DD-r2SCANH with spin-orbit coupling run on BiAlWO6 (Pna21) finished: theoretical band-gap energy = 3.92 eV
HSE06 run on InGa3Te4 (indium gallium telluride) (P3) finished: theoretical band-gap energy = 1.48 eV
HSE06 run on AsSeCl (P2_1/c) finished: theoretical band-gap energy = 2.41 eV
HSE06 run on Na6Ca(SO4)4 (P21/c) finished: theoretical band-gap energy = 7.26 eV
r2SCAN+rVV10 run on InBi16GdAs6Te18 (P1) finished: theoretical band-gap energy = 0.40 eV
HSE06 run on Al2Ag2SeS3 (C2) finished: theoretical band-gap energy = 2.95 eV
HSE06 run on Ti4YBa2NaO12 (P2/c) finished: theoretical band-gap energy = 5.78 eV
HSE06 run on IrPt5CsTe2S10 (P2/m) finished: theoretical band-gap energy = 1.67 eV
HSE06 run on TiO2(B) (C2/m) finished: theoretical band-gap energy = 4.45 eV [experiment: band gap 3.0 eV (TiO2 (B), n-type)]
HSE06 run on CsSr5N10 (cesium strontium nitride) (P4/nmm) finished: theoretical band-gap energy = 0.00 eV
DD-r2SCANH with spin-orbit coupling run on Sr27O26 (Fm-3m) finished: theoretical band-gap energy = 1.99 eV
r2SCAN run on MoNi6Si (molybdenum nickel silicide) (Fm-3m) finished: theoretical band-gap energy = 0.00 eV
r2SCAN run on TiGa2Li2GeO8 (P222_1) finished: theoretical band-gap energy = 3.51 eV
HSE06 with spin-orbit coupling run on zinc-blende BeTe finished: theoretical band-gap energy = 2.37 eV [experiment: band gap 2.8 eV (zinc blende, 300 K, indirect, optical reflection)]
HSE06 run on famatinite-type AlGa3As4 finished: theoretical band-gap energy = 1.70 eV [experiment: Ga0.75Al0.25As (alloy, F-43m): band gap 1.81 eV (film, 300 K, direct, reflectivity)]
r2SCAN run on CaRh4As2 (calcium rhodium arsenide) (P4_2/mnm) finished: theoretical band-gap energy = 0.00 eV
HSE06 run on BiCuO2 (bismuth copper oxide) (P2_1/m) finished: theoretical band-gap energy = 1.81 eV
r2SCAN run on Mg2NiPt9 (P4/mmm) finished: theoretical band-gap energy = 0.00 eV
r2SCAN run on La2BiInO7 (lanthanum bismuth indium oxide) (Imma) finished: theoretical band-gap energy = 1.35 eV
HSE06 run on wurtzite-derived BeSiN2 finished: theoretical band-gap energy = 6.49 eV
HSE06 run on GdNaSi2N4 (Pca2_1) finished: theoretical band-gap energy = 4.34 eV
HSE06 run on RbNaCaLu4O8 (Cmc21) finished: theoretical band-gap energy = 4.68 eV
HSE06 run on ZnGaGeN3 (Cc) finished: theoretical band-gap energy = 3.22 eV [experiment: ZnGaGeN3 (alloy, P63mc): band gap 3.03 eV (diffuse reflectance)]
HSE06 run on CaCdO2 (calcium cadmium oxide) (I4_1/amd) finished: theoretical band-gap energy = 2.52 eV [experiment: Cd0.5Ca0.5O (alloy, Fm-3m): optical gap 2.83 eV]